Crystal, Space group, Case, Functional, Remark, Result, experiment
L12 TiRh3, -, -, DFT (r2SCAN), -, electronic density of states near the Fermi level (within about 0.2 eV) 0.809 states/eV per atom; average band velocity magnitude at EF 4.427 10⁵ m/s, -
KSbSe2, P2/c, -, DFT (PBE), -, lattice parameter a 6.683 Å; b-axis length 6.630 Å; unit-cell edge length c 13.54 Å; crystal density 3.823 g/cc; mean NN distance 2.774 Å; angle between the a and c axes of the conventional cell 112.5 degrees, -
ZnCdO2, P4/mmm, -, DFT (PBE), -, crystal density 7.169 g/cc; mean NN distance 2.293 Å; lattice parameter a 3.255 Å; unit-cell edge length c 4.586 Å; avg. NN distance at the Zn site (6 neighbors) 2.299 Å, -
ordered ZnS0.5Se0.5, R3m, -1.2% uniaxial strain along [0001], PW91, -, atomic volume 21.6 Å³ per atom, -
CsRbSn2Cl6, P4/mmm, on the lattice of CsRbSn2Br6, HSE06@PBE, -, calculated energy gap 2.22 eV, -
Cd4Se3Te, R-3m, -, DFT (PBE), -, atomic volume 25.2 Å³ per atom, -
platinum silicide (PtSi), P6_3/mmc, -, revTPSS, -, atomic volume 15.6 Å³ per atom, PtSi (Pnma): volume = 14.79 Å³/atom (diffraction)
ordered In0.4Ga0.4Al0.2Sb, R3m, +1.5% biaxial strain in the (0001) plane, DFT (PBE), -, elastic strain energy 3.960 meV atom⁻¹; average in-plane stress (σxx + σyy)/2 (tensile > 0) 1.260 GPa, -
MgZn3O4, I-42m, -, DFT (PBEsol), -, calculated energy gap 1.26 eV, "Mg0.25Zn0.75O (alloy, wurtzite, P63mc): band gap = 3.8 eV (film, 300 K, optical absorption)"
cubic hafnium oxide, Fm-3m, at 3 GPa, PET-OMat-S (machine-learned potential), -, atomic volume 10.7 Å³ per atom, HfO2 (Fm-3m) at ambient pressure: volume = 11.15 Å³/atom (diffraction)
Ta3Mo3N4, P4mm, -, LAK, doubtful: it includes the strain energy of another functional's geometry, ΔHf -0.76 eV/atom, -
magnesium peroxide (MgO2), R-3m, -, PET-OMat-S (machine-learned potential), -, atomic volume 10.3 Å³ per atom, -